When the (10-10) trigonal Ir2AlSi2 surface (P-3m1, trigonal) (thickness t = 3.6 Å) is calculated with DFT-PBEsol, the mean NN distance is 2.342 angstrom, the slab thickness between the outermost nuclei is 2.273 angstrom and the separation of the closest pair of atoms is 2.305 angstrom. We ran DFT-PBE on the (0 1 0) orthorhombic FeAsCl surface (Pmn21, orthorhombic) (thickness t = 22.9 Å) (remark: doubtful) and found that its theoretical bandgap energy is 0.18 eV. We ran DFT-PBE on the (001) surface of perovskite BaZrS3 (Pnma) (3.5 Å film) and found that its mean NN distance is 2.580 angstrom, its slab thickness between the outermost nuclei is 2.188 angstrom and its separation of the closest pair of atoms is 2.421 angstrom. We ran DFT (LDA) on a neutral missing S atom (next to 3 Mo) in hexagonal MoWS4 (P-6m2, hexagonal) (supercell size: 24 atoms) and found that its theoretical HOMO-LUMO energy gap ΔEHL is 0.109 eV. We ran rVV10 on the (110) surface of rutile TiO2 (P42/mnm) (9.7 Å film) and found that its ionization potential is 7.55 eV. Experiment gives the (110) surface of TiO2 (P42/mnm) an ionisation energy of 8.2 eV ((110) face). When the (1 1 0) zinc blende AlSb surface (thickness t = 13.1 Å) is calculated with DFT-PBEsol, the ionization potential is 4.87 eV. When it is measured, the ionisation energy is 5.15 eV (single crystal, (110) face, photoelectric threshold). When monoclinic TaWMoAsP2 (Cm, monoclinic) is calculated with RPBE (remark: doubtful: it includes the strain energy of another functional's geometry), the alloy formation enthalpy from the Amm2 parent compounds TaWMoP3 and TaWMoAs3 is 19.37 meV per atom. We ran DFT-PBEsol on tetragonal Zn2CdF2Br4 (I4/mmm, tetragonal) and found that its theoretical density is 4.543 g/cc, its mean NN distance is 2.325 angstrom, its lattice constant a is 7.540 angstrom, its unit cell dimension c is 7.725 angstrom, its average distance between Cd and its 2 nearest neighbours is 2.639 angstrom and its average distance between Zn and its 2 nearest neighbours is 1.931 angstrom.